Simulation summary

Crystal  Space group  System  experiment  Functional  Remark  Volume [Å³/atom]
HgAsP  P3m1  -  -  r2SCAN  doubtful: it relaxed to a cell whose proportions differ from the given one's by over 8%  26.2
orthorhombic GeH3Cl  Cmc21  ε_biax = +2% in the (001) plane  -  PET-OMat-S+D3(BJ) (machine-learned potential)  -  16.3
monoclinic RuMo2Si2  C2/m  -  -  r2SCAN  -  14.2
rhombohedral Ba3ZnSe4  R-3c  uniaxial strain ε = +0.8% along [0001]  -  r2SCAN  -  32.9
hexagonal Mg6CuGa2  P-62m  -  -  SevenNet-l3i5 (machine-learned potential)  -  19.5
triclinic Cd2SnZn2Te5  P1  Cm atomic arrangement with 37% mixed pairs  -  r2SCAN  doubtful  33.7
monoclinic AuCl3  P21/c  ε_biax = -0.5% in the (001) plane  unstrained AuCl3 (P21/c): volume 26.81 Å³/atom (diffraction)  r2SCAN+D3(BJ)  -  25.8
tetragonal O  P41212  pressure: 2 GPa  -  r2SCAN+D3(BJ)  -  14.1
trigonal Fe5Sn  P-3m1  -  -  PBEsol  -  12.4
R-phase NiTi  P-3  ε_biax = -2% in the (0001) plane  unstrained NiTi (P-3): volume 13.66 Å³/atom (diffraction)  r2SCAN  -  13.2
tetragonal Ba2OSe  P4/nmm  -  -  SevenNet-0 (machine-learned potential)  -  30.7
ilmenite CdSnO3  R-3  -  -  PBEsol  -  13.1